Calculated properties

The (010) face of monoclinic Al$_{4}$P$_{3}$As (Cm) (7.8 Å slab) was studied in rSCAN, where its electron affinity (EA) equals 4.39 eV.
A sheet of BiSb5Te9 (Cm) (2 layers) was studied in r2SCAN+D3(BJ), where its electron affinity (EA) equals 4.28 eV.
A 2D form of rhombohedral bismuth sulfide (R$\bar{3}$m) (1-layer-thick film) was studied in DFT (LDA), where its electron affinity (EA) equals 5.61 eV.
The (010) face of monoclinic copper germanium sulfide (16.7 Å slab) was studied in DFT-PBEsol, where its electron affinity (EA) equals 4.66 eV.
Within WC, the (11$\bar{2}$0) face of rhombohedral scandium aluminum nitride (ScAlN$_{2}$) (R$\bar{3}$m) (6.1 Å slab) is found to have an electron affinity (EA) of 2.49 eV.
Within PBE+D3(BJ), a 2D form of hexagonal tungsten disulfide (P6$_{3}$/mmc) (5-layer stack) is found to have an electron affinity (EA) of 4.04 eV. Experiment gives WS2 (R3m) an electron affinity of 3.62 eV (film, 1 layer, inverse photoemission with UPS).
Within HSE06@PBE, the (11-20) surface of BaSrF4 (R-3m) (4.3 Å film) is found to have an electron affinity (EA) of 0.96 eV.
Within r2SCAN+D3(BJ), the (11$\bar{2}$0) face of trigonal Mg$_{3}$HgS$_{2}$Se$_{2}$ (P3m1) (6.2 Å slab) is found to have an electron affinity (EA) of 3.66 eV.
Within PBE+D3(BJ), a 2D form of CdI2-type tin diselenide (2-layer stack) is found to have an electron affinity (EA) of 5.29 eV. In experiments on SnSe2 (P-3m1), the electron affinity is 5.18 eV (n-type).
The (010) face of monoclinic sodium silver chloride (Na$_{2}$Ag$_{3}$Cl$_{5}$) (C2/m) (5.9 Å slab) was studied in DFT-PBEsol, where its electron affinity (EA) equals 3.40 eV.
A 2D form of monoclinic Bi$_{5}$SbTe$_{9}$ (Cm) (1-layer-thick film) was studied in PBE+D3(BJ), where its electron affinity (EA) equals 4.28 eV.
The (001) face of beta-cesium chloride (3.4 Å slab) was studied in PBEsol+D3(BJ), where its electron affinity (EA) equals 1.14 eV.
The (001) face of tetragonal γ-lithium aluminate (9.4 Å slab) was studied in DFT-PBEsol, where its electron affinity (EA) equals 2.53 eV.
Within HSEsol, the (100) surface of Ga3PAsSb (Imm2) (4.0 Å film) is found to have an electron affinity (EA) of 3.54 eV.
Within PBE+D3(BJ), the (010) face of monoclinic Ga$_{3}$P$_{2}$As (Cm) (17.5 Å slab) is found to have an electron affinity (EA) of 4.14 eV.
Within DFT-PBE, the (001) face of α-cristobalite silica (5.2 Å slab) is found to have an electron affinity (EA) of 4.62 eV. In the lab, SiO2 (amorphous) shows an electron affinity of 0.9 eV (298 K).